Calculated properties

* monoclinic ordered PtGe0.25Si0.75 [Pm]: DFT-PBE E_f -0.61 eV per atom
* monoclinic ordered Ba1.5Sr1.5P2O8 [C2/m]: DFT-PBEsol E_f -2.99 eV per atom
* monoclinic ordered In0.75Ga0.25P0.25As0.5Sb0.25 [Pm]: DFT-PBE E_f -0.23 eV per atom
* TiNiAl2 [I4/mmm]: DFT (LDA) (remark: doubtful: it includes the strain energy of another functional's geometry) E_f -0.33 eV per atom
* SiGe5C4 [Cm]: DFT-r2SCAN (remark: doubtful: it includes the strain energy of another functional's geometry) E_f 0.81 eV per atom
* orthorhombic CoNiGeSi [Pmm2]: DFT (LDA) (remark: doubtful: it includes the strain energy of another functional's geometry) E_f -0.29 eV per atom
* vulcanite cupric telluride [Pmmn]: DFT-r2SCAN (remark: doubtful: it includes the strain energy of another functional's geometry) E_f -0.07 eV per atom [experiment: formation enthalpy = -23.6 kJ/mol (powder, 298 K, emf)]
* KRbHfCl6 [F-43m]: SevenNet-0 (machine-learned potential) E_f -2.06 eV per atom